Calculated properties

With hybrid DFT (HSE06), we obtain for monoclinic Ga$_2$In$_2$S$_5$Se (space group C2) (uniaxial [100] strain of -1.5%) a lowest zone-centre optic mode frequency (negative when imaginary) of 57.45 1/cm. Calculations on cubic boron phosphide (+1.5% shear, axes [001] and [110]) with RS-DDH yield a calculated energy gap of 1.79 eV. When unstrained BP (adamantine, F-43m) is measured, the band gap is 2.0 eV (300 K). Calculations on rhombohedral ScMgSe$_2$ (space group R-3m) with hybrid DFT (HSE06) yield a calculated energy gap of 0.00 eV. Calculations on tetragonal bismuth oxytelluride (Bi$_2$O$_2$Te) (space group I4/mmm) with PBEsol+D3 yield a density of states N(E) averaged over approximately E$_F$ ± 0.2 eV of 0.068 states/eV per atom. Calculations on tetragonal AlNiRuNb (space group I-4m2) (pressurized to 8 GPa) with PET-OMat-S (machine-learned potential) yield a lowest zone-centre optic mode frequency (negative when imaginary) of 166.7 1/cm. Calculations on Mg2Hg3OTe4 (space group R3m) with DFT (r2SCAN) yield a heat of formation of -0.43 eV/atom. With DFT (PBEsol), we obtain for Fe3CoMn2 (space group P4/mmm) (at 10 GPa) (remark: doubtful) a relative change in volume ΔV/V$_0$ of -3.990 %. Calculations on CoSb3 (space group Im-3) with DFT (PBEsol) yield an average volume per atom of 22.7 A^3/atom. When it is measured, the volume is 23.69 Å³/atom (diffraction). With hybrid DFT (HSE06), we obtain for tetragonal CdRbAs (space group P4/nmm) (with the lattice vectors of KCdAs) a calculated energy gap of 1.12 eV. Calculations on rhombohedral Cd$_7$S$_4$Te$_3$ (space group R3m) with hybrid DFT (HSE06) yield an effective mass of electrons of 0.14 m_e. With DFT (PBEsol), we obtain for rhombohedral LaSrPSe (space group R3m) a hole conductivity effective mass (directional harmonic mean) of 0.578 m_e, a G$_{VRH}$ of 35.68 GPa, an E$_{VRH}$ of 88.76 GPa, an elastic tensor component C$_{11}$ of 106.2 GPa and an elastic tensor component C$_{12}$ of 31.15 GPa. Calculations on tetragonal Ag$_3$Au (space group I4/mmm) with hybrid DFT (HSE06) yield a calculated energy gap of 0.00 eV. Calculations on Mg3ZnO4 (space group P3m1) (+0.75% biaxial strain in the (0001) plane) with DFT (r2SCAN) yield an average volume per atom of 11.9 A^3/atom. Calculations on rhombohedral InLuTe$_2$ (space group R3m) with DFT (r2SCAN) (remark: without LO-TO splitting) yield a highest-frequency Γ mode without LO–TO splitting of 141 1/cm. Calculations on PdF4 (space group Fdd2) with DFT (r2SCAN) yield a calculated energy gap of 1.29 eV. Calculations on hexagonal CuZr$_6$Si$_2$ (space group P-62m) with DFT (r2SCAN) yield an average volume per atom of 19.6 A^3/atom. Calculations on Mg2KInS4 (space group I-42m) with DFT (PBEsol) (remark: without LO-TO splitting) yield a highest-frequency Γ mode without LO–TO splitting of 334 1/cm. With r2SCAN+SOC, we obtain for La2Y3LiS8 (space group P1) an effective mass of electrons of 0.75 m_e. With PET-OMAD-S (machine-learned potential), we obtain for rhombohedral Hg$_2$Cd$_3$SSe$_4$ (space group R3m) (remark: without LO-TO splitting) a highest-frequency Γ mode without LO–TO splitting of 269 1/cm. Calculations on Cs2NaLi3F6 (space group C2) with r2SCAN+D3(BJ)-ATM yield a highest zone-center phonon frequency of the computed cell of 539.4 1/cm. With DFT (r2SCAN), we obtain for hexagonal Sc$_2$SbBi (space group P6$_3$/mmc) (+0.5% biaxial strain parallel to (0001)) (remark: without LO-TO splitting) a highest-frequency Γ mode without LO–TO splitting of 252 1/cm. With PET-OMat-S (machine-learned potential), we obtain for trigonal CoTiS$_2$ (space group P-31m) an average volume per atom of 14.8 A^3/atom. Calculations on monoclinic Pb$_4$STe$_3$ (space group C2/m) with DFT (LDA) yield a calculated energy gap of 0.59 eV. With hybrid DFT (HSE06), we obtain for rhombohedral GaZn$_2$Ag (space group R3m) (+2.25% shear, axes [1-100] and [11-20]) a density of states N(E) averaged over approximately E$_F$ ± 0.2 eV of 0.270 states/eV per atom, a mean Fermi velocity ⟨v$_F$⟩ of 10.22 10⁵ m/s, a strain-induced change in total energy of 0.659 meV/atom and a σ$_{shear}$ of 0.434 GPa. Calculations on tetragonal TlAgS$_2$ (space group P-4m2) with hybrid DFT (HSE06) yield a calculated direct gap E$_g$,dir of 0.423 eV. Calculations on YSc2In3Se6 (space group C2/m) with hybrid DFT (HSE06) yield a calculated energy gap of 0.78 eV. Calculations on Gd3GaO (space group Pm-3m) with DFT (PBEsol) (remark: not the ground state) yield an elastic tensor component C$_{44}$ of 42.06 GPa, a highest spin moment of any atom of 6.893 μB, a Poisson's ratio from the Hill-averaged bulk and shear moduli of 0.258, a polycrystalline longitudinal elastic wave velocity v$_l$ of 4.146 km/s, a transverse wave speed c$_T$ in a polycrystalline solid of 2.369 km/s and a θ$_D$^el of 285.3 K. With DFT (PBEsol), we obtain for tetragonal Hg$_4$MgSe$_2$Te$_3$ (space group I-4m2) an average volume per atom of 32.0 A^3/atom. With HISS, we obtain for AgLaYAl (space group F-43m) a bulk modulus K of 60 GPa. With rev-vdW-DF2, we obtain for monoclinic Sn$_3$As$_2$P (space group C2/m) (remark: doubtful: it includes the strain energy of another functional's geometry) a mixing energy relative to SnP and SnAs in the C2/m structure of 3.41 meV/atom. With DFT (PBEsol), we obtain for cubic Li$_6$PO$_5$I (space group F-43m) a static ε$_r$ of 7.8. With DFT (r2SCAN), we obtain for hexagonal CSi$_3$ (space group P-6m2) (+2.25% biaxial strain parallel to (0001)) an a of 3.499 Å, a c of 11.62 Å, a density of 2.596 g/cm^3, a ⟨d$_{NN}$⟩ of 2.047 Å, a shortest C–neighbor distance in the first coordination shell of 1.922 Å and a longest C–neighbour distance in the first coordination sphere of 2.095 Å.